Simulation summary

We ran LDA on MoRu3Al2(110) in P4/mmm (8.4 Å thick film) and found that its DOS within ~0.2 eV of E_F is 0.694 states/eV per atom.
When Sn substituting for Zr (site 4 of 4) in Zr5Te6 in P-3m1 (1 in 15) is calculated with HSE, the DOS within ~0.4 eV of E_F is 0.440 states/eV per atom.
As measured, Cd2ZnSe3 (alloy, P63mc) has a band gap of 1.99 eV (295 K, photoluminescence). We ran r2SCAN+D4 on Cd2ZnSe3 in P31m and found that its calculated smallest direct gap is 1.247 eV.
We ran r²SCAN on a neutral V_H center (1-fold site) in Cs2CaH4 in I4/mmm (35-atom supercell, referenced to the pure elements) and found that its E_f is 1.1 eV.
We ran PET-MAD-S 1.6 (machine-learned potential) on a neutral W_Nb center in NbWRuCo5 in Pmm2 (32-atom supercell, referenced to the pure elements) and found that its E_f is 0.5 eV.
When ScRu2CoGa4 in R-3m is calculated with r2SCAN+rVV10 (remark: doubtful: it includes the strain energy of another functional's geometry), the formation energy from the elements is -0.4 eV per atom.
We ran GGA-PBEsol on Pt2Cu(001) in Pnma (12.2 Å thick film) and found that its DOS within ~0.2 eV of E_F is 0.980 states/eV per atom.
When Ca2PdAu(110) in Fm-3m (10.0 Å thick film) is calculated with BEEF-vdW (remark: doubtful: it includes the strain energy of another functional's geometry), the surface energy per unit area is 0.7 J m⁻².
When LaPdZn11 in P-1 is calculated with HSE, the DOS within ~0.4 eV of E_F is 0.287 states/eV per atom.
We ran PBEsol+D3(BJ) on a (101) thin film of Ba4CaZn (approximately 8 Å thick, indexed in the unit cell of the ordered structure) and found that its DOS within ~0.2 eV of E_F is 1.790 states/eV per atom.
We ran HSE06+D3 on a sheet of TiSnPtS6 in R3 (2 layers) (remark: doubtful: the cells may differ in a second way, such as a distortion that only some of them made, so their differences needn't come from the stated change) and found that its ionization potential is 7.0 eV.
When a free-standing 2D crystal of InSbSe in Pm (4 monolayers) is calculated with r2SCAN+D3(BJ) (remark: doubtful), the CBM depth below vacuum is 3.6 eV.
When full-Heusler FeCo2Ge is calculated with LDA, the DOS within ~0.4 eV of E_F is 1.263 states/eV per atom and the maximum local spin moment is 2.595 Bohr magnetons.
When BGe11N16 in P1 is calculated with r²SCAN, the lattice constant a is 5.843 Å, the lattice parameter b is 8.081 Å and the lattice parameter c is 8.116 Å.
When Heusler NbNi2Sn(110) (8.7 Å thick film) is calculated with PET-OMat-S (machine-learned potential), the surface energy per unit area is 1.3 J m⁻².
We ran HSE on the (100) surface of Fe10Si in C2/m (9.9 Å film) and found that its DOS within ~0.2 eV of E_F is 0.268 states/eV per atom, its spin polarisation near the Fermi level is -15.26 % and its maximum local spin moment is 3.285 Bohr magnetons.
When the (110) surface of Rb2NaCrF6 in Fm-3m (11.9 Å film) is calculated with HSE, the mean nearest-neighbour (NN) spacing is 2.131 Å, the distance between the top and bottom atomic planes of the slab is 11.42 Å and the smallest interatomic separation is 1.858 Å.
We ran GGA-PBEsol on CoAu2Zn5(100) in I4/mmm (5.9 Å thick film) and found that its DOS within ~0.2 eV of E_F is 0.430 states/eV per atom.
When IrInO4(001) in P2_1/c (13.1 Å thick film) is calculated with GGA-PBEsol, the E_vac − E_F is 5.7 eV.
When Ge substituting for P in In2PSb in P3m1 (1 in 9) is calculated with r²SCAN, the energy of substitution is 0.8 eV.
When MgCd2HgTe4 in I-4 is calculated with SCAN+rVV10, the directional harmonic mean hole mass ⟨1/m_h*⟩⁻¹ is 0.193 m_e.
When Sc2MnRh3(010) in Cmmm (19.7 Å thick film) is calculated with optB88-vdW (remark: doubtful: it includes the strain energy of another functional's geometry), the surface energy per unit area is 2.0 J m⁻².
We ran MACE-MPA-0 (machine-learned potential) on ScV4Ru5 in P4/mmm and found that its lowest Γ-point phonon frequency excluding acoustic modes (imaginary reported as negative) is 61.93 cm^-1.
When HgZn2S2Se(11-20) in P3m1 (6.0 Å thick film) is calculated with GGA-PBEsol, the ionization potential is 5.8 eV.